Computed values

When Mo2CoB2 (molybdenum cobalt boride) (space group Immm, orthorhombic) (+0.5% biaxial strain in the (001) plane) is calculated with PET-OMAD-S (machine-learned potential), the lowest zone-center optical phonon frequency (negative if imaginary) is 205.6 1/cm.
We ran hybrid DFT (HSE06) on the Hf-Zn compound HfZn5 (space group Cmmm, orthorhombic) and found that its lowest zone-center optical phonon frequency (negative if imaginary) is 91.57 1/cm.
We ran r2SCAN+D3(BJ) on SrO4 (strontium oxide) (space group P2/m, monoclinic) and found that its lowest zone-center optical phonon frequency (negative if imaginary) is -97.14 1/cm.
When the Zn-Sn compound Zn2Sn (space group Fm-3m, cubic) is calculated with PET-MAD-S 1.6 (machine-learned potential), the lowest zone-center optical phonon frequency (negative if imaginary) is 112.8 1/cm.
We ran hybrid DFT (HSE06) on Rb3YCl6 (rubidium yttrium chloride) (space group R-3, rhombohedral) and found that its lowest zone-center optical phonon frequency (negative if imaginary) is 47.18 1/cm.
When La3LuO6 (lanthanum lutetium oxide) (space group P3m1, trigonal) (+3.6% uniaxial strain along [0001]) is calculated with DFT (r2SCAN), the lowest zone-center optical phonon frequency (negative if imaginary) is 51.42 1/cm, the ε_∞ (isotropic average) is 4.371, the long-wavelength refractive index n_∞ averaged over polarisation directions is 2.091 and the birefringence (n_e − n_o) is -0.052.
We ran DFT (r2SCAN) on Lu2ScInO (lutetium scandium indium oxide) (space group P4/mmm, tetragonal) and found that its lowest zone-center optical phonon frequency (negative if imaginary) is 114.4 1/cm.
We ran DFT (r2SCAN) on CsNO3 (space group Pmmn) (+2% biaxial strain in the (100) plane) and found that its lowest zone-center optical phonon frequency (negative if imaginary) is 43.59 1/cm, its ε_∞ (isotropic average) is 2.366 and its long-wavelength refractive index n_∞ averaged over polarisation directions is 1.538. In the lab, unstrained CsNO3 (hexagonal, P31) shows a refractive index of 1.55.
When the Sc-Ru-Ga compound Sc2RuGa (space group P4/mmm, tetragonal) (at 1.5 GPa) is calculated with DFT (r2SCAN), the lowest zone-center optical phonon frequency (negative if imaginary) is 135.2 1/cm.
When Cu2HgPbS4 (copper mercury lead sulfide) (space group I-42m, tetragonal) (+2% biaxial strain in the (001) plane) is calculated with DFT (r2SCAN), the lowest zone-center optical phonon frequency (negative if imaginary) is 45.13 1/cm.
We ran PET-OMat-S (machine-learned potential) on Y3PdAl3Si2 (yttrium palladium aluminum silicide) (space group P-62m, hexagonal) and found that its lowest zone-center optical phonon frequency (negative if imaginary) is 116.2 1/cm.
When cubic perovskite BaMoO3 (space group Pm-3m) (+1.2% biaxial strain in the (001) plane) is calculated with PET-MAD-S 1.6 (machine-learned potential), the lowest zone-center optical phonon frequency (negative if imaginary) is 139.1 1/cm.
When AlN (aluminum nitride) (space group F-43m, cubic) (+1.5% uniaxial strain along [111]) is calculated with DFT (r2SCAN), the lowest zone-center optical phonon frequency (negative if imaginary) is 647.7 1/cm, the average κ_L at room temperature is 286.5 W/m·K, the lattice contribution to the thermal conductivity normal to the c axis at room temperature is 290.1 W/m·K, the lattice thermal conductivity parallel to c (300 K) is 279.2 W/m·K and the average lattice thermal conductivity of the isotopically pure crystal at room temperature is 286.9 W/m·K. Experiment gives AlN (P63mc) a thermal conductivity of 2.5 W/(cm K) (single crystal, 300 K, grown by sublimation). Experiment gives unstrained AlN (P63mc) a thermal conductivity of 285 W/(m K) (295 K). Experiment gives unstrained AlN (wurtzite, P63mc) a thermal conductivity of 2.85 W/(cm K) (300 K, highest measured value).
We ran DFT (PBEsol) on BaSr2Zn3O6 (barium strontium zinc oxide) (space group C2, monoclinic) (at 6 GPa) and found that its lowest zone-center optical phonon frequency (negative if imaginary) is 49.43 1/cm, its ε_∞ (isotropic average) is 4.116 and its long-wavelength refractive index n_∞ averaged over polarisation directions is 2.029.
When BaOsO3 (barium osmium oxide) (space group Pm-3m, cubic) (at 16 GPa) is calculated with DFT (PBEsol), the lowest zone-center optical phonon frequency (negative if imaginary) is 136.5 1/cm.
When Ca3Si5 (calcium silicide) (space group P-62m, hexagonal) is calculated with PET-OMAD-S (machine-learned potential), the lowest zone-center optical phonon frequency (negative if imaginary) is 127.2 1/cm.
When GeInSbSe (space group P3m1) is calculated with SevenNet-0+D3(BJ) (machine-learned potential), the lowest zone-center optical phonon frequency (negative if imaginary) is 23.35 1/cm.
When Hf2Ti2As (hafnium titanium arsenide) (space group P-3m1, trigonal) is calculated with HSEsol, the lowest zone-center optical phonon frequency (negative if imaginary) is 82.17 1/cm.
We ran SevenNet-l3i5 (machine-learned potential) on CaGa2B2O7 (space group R32, rhombohedral) and found that its lowest zone-center optical phonon frequency (negative if imaginary) is -48.97 1/cm.
We ran DFT (r2SCAN) on SrAlGaSe4 (strontium aluminum gallium selenide) (space group Ama2, orthorhombic) and found that its lowest zone-center optical phonon frequency (negative if imaginary) is 46.12 1/cm, its ε_∞ (isotropic average) is 5.261 and its long-wavelength refractive index n_∞ averaged over polarisation directions is 2.294.
When Mg3STe2 (space group P-3m1) (+2% biaxial strain in the (10-10) plane) is calculated with hybrid DFT (HSE06), the lowest zone-center optical phonon frequency (negative if imaginary) is 35.62 1/cm.
When the Ti-Ta-Cr-Mo compound Ti4Ta4CrMo (space group P-1, triclinic) (-2.4% biaxial strain in the (001) plane) is calculated with DFT (PBEsol), the lowest zone-center optical phonon frequency (negative if imaginary) is 91.06 1/cm.
We ran DFT (r2SCAN) on Ca3LaY3O9 (calcium lanthanum yttrium oxide) (space group R3, rhombohedral) and found that its lowest zone-center optical phonon frequency (negative if imaginary) is 75.91 1/cm, its ε_∞ (isotropic average) is 3.681, its long-wavelength refractive index n_∞ averaged over polarisation directions is 1.919 and its birefringence (n_e − n_o) is -0.025.
When the W-Ru-Pt compound W2RuPt (space group Cmmm, orthorhombic) is calculated with PET-OMAD-S (machine-learned potential), the lowest zone-center optical phonon frequency (negative if imaginary) is 69.91 1/cm.